{"formula": "Zr8AgAl2Pb4N4", "sg": "Pm", "xc": "r2SCAN", "volume [Å³/atom]": 19.3}
{"formula": "NiAs-type BeTe", "xc": "r2SCAN+rVV10", "volume [Å³/atom]": 19.2}
{"formula": "Sn5V6O24", "sg": "R3", "xc": "r2SCAN", "volume [Å³/atom]": 16.1}
{"formula": "tetragonal Rb₁₁Al₁₀Si₁₀", "sg": "I4/m", "xc": "r2SCAN+rVV10", "volume [Å³/atom]": 38.6}
{"formula": "hexagonal Ni₃InGa₂", "sg": "P6/mmm", "xc": "r2SCAN", "volume [Å³/atom]": 14.8}
{"formula": "trigonal Hf₃TaSn₂B₆", "sg": "P3m1", "xc": "r2SCAN", "volume [Å³/atom]": 12.9}
{"formula": "Zr5Al13Ge2", "sg": "C2/m", "xc": "r2SCAN", "volume [Å³/atom]": 17.4}
{"formula": "monoclinic MnAu₆Al₂", "sg": "C2/m", "xc": "r2SCAN", "volume [Å³/atom]": 16.6}
{"formula": "cubic Tl₃AsTe₃", "sg": "P2₁3", "xc": "r2SCAN+rVV10", "volume [Å³/atom]": 33.4}
{"formula": "tetragonal Ba₄Ti₈As₈O₃", "sg": "P4/mmm", "xc": "r2SCAN", "volume [Å³/atom]": 21.0}
{"formula": "monoclinic PbMg₄Zn₁₄Sn₃Te₂O₃₂", "sg": "C2", "xc": "r2SCAN", "volume [Å³/atom]": 11.4}
{"formula": "LiP3H2", "sg": "P21/c", "xc": "r2SCAN", "volume [Å³/atom]": 17.6}
{"formula": "orthorhombic Ni₉Zn₂Ga₇", "sg": "Cmmm", "xc": "r2SCAN", "volume [Å³/atom]": 11.9}
{"formula": "rhombohedral Ti₂HgBC", "sg": "R-3m", "case": "non-spin-polarized", "xc": "r2SCAN", "volume [Å³/atom]": 12.6}
{"formula": "L12 TaRh₃", "xc": "r2SCAN", "volume [Å³/atom]": 14.4, "experiment": "volume = 14.38 Å³/atom (diffraction)"}
{"formula": "Hf12Ti35Re", "sg": "Amm2", "xc": "r2SCAN", "volume [Å³/atom]": 18.5}
{"formula": "monoclinic Pd₅Ge₃", "sg": "C2/c", "xc": "r2SCAN", "volume [Å³/atom]": 15.5}
{"formula": "rhombohedral TlLu₁₅Bi₁₆O₄₈", "sg": "R3", "xc": "r2SCANh", "volume [Å³/atom]": 15.3}
{"formula": "rhombohedral Y₈HfN₈F₂", "sg": "R3m", "xc": "r2SCAN+rVV10", "volume [Å³/atom]": 14.0}
{"formula": "Sc4GeSi2Te", "sg": "Cmcm", "xc": "r2SCAN+rVV10", "volume [Å³/atom]": 20.0}
{"formula": "rhombohedral ScAlO₃", "sg": "R3c", "xc": "r2SCAN", "volume [Å³/atom]": 9.8, "experiment": "ScAlO3 (Pnma): volume = 9.30 Å³/atom (diffraction)"}
{"formula": "hexagonal Cd₃ZnTe₄", "sg": "P6₃mc", "xc": "r2SCAN+rVV10", "volume [Å³/atom]": 32.9}
{"formula": "Ti4SiSb2", "sg": "I4/mcm", "xc": "r2SCAN", "volume [Å³/atom]": 18.6}
{"formula": "ZnGa2GeN4", "sg": "P-42m", "xc": "r2SCAN", "volume [Å³/atom]": 11.3}